Simulation summary

ZnSnPAs in I212121, No. 24, -3% biaxial strain in the (001) plane
functional: PBE+D3(BJ)
calculated band gap: 0.17 eV

wurtzite SiGe in P63mc, No. 186
functional: PBE0
calculated band gap: 1.73 eV
experiment: Si0.5Ge0.5 (alloy, amorphous): optical gap = 1.43 eV (film, hydrogenated a-Si,Ge:H, about 50 at.% Ge, magnetron sputtered, Tauc plot)

anatase (titanium(IV) oxide), +1.2% uniaxial strain along [001]
functional: rev-vdW-DF2
calculated band gap: 2.06 eV
experiment: unstrained TiO2 (anatase, I41/amd): band gap = 3.2 eV (bulk value)

Al2SiO5 in Pnnm, +3% uniaxial strain along [001]
functional: HSE06@PBE
calculated band gap: 6.62 eV
experiment: unstrained Al2SiO5 (andalusite, Pnnm): band gap = 9.2 eV (300 K, normal-incidence specular reflectance)

GaBiI in P-3m1, No. 164
functional: PBEsol+D3(BJ)
calculated band gap: 0.00 eV

WMo3S8 in Pmm2, +1.8% shear strain between [100] and [010]
functional: r2SCAN+D3(BJ)-ATM+SOC
calculated band gap: 0.86 eV

BaSr2O3 in P-3m1, P-3m1 order with 33% unlike pairs
functional: r2SCANh
calculated band gap: 3.95 eV

tetragonal lead(II) titanate in P4mm, No. 99
functional: LDA (VWN)
calculated band gap: 1.65 eV

GaAlN2 in Pmn21, No. 31, at 6 GPa
functional: HSE06@PBE
calculated band gap: 4.53 eV

HfZr5N6 in C2/m, No. 12, +4.5% shear strain between [010] and [001]
functional: PW91
calculated band gap: 0.00 eV

Na2TaNbO6 in Fm-3m, No. 225
functional: RPBE
calculated band gap: 1.95 eV

LaVO3 in Pnma, -1% biaxial strain in the (001) plane
functional: DFT (PBE)
calculated band gap: 0.00 eV
experiment: unstrained LaVO3 (Pnma): band gap = 1.1 eV (optical spectroscopy)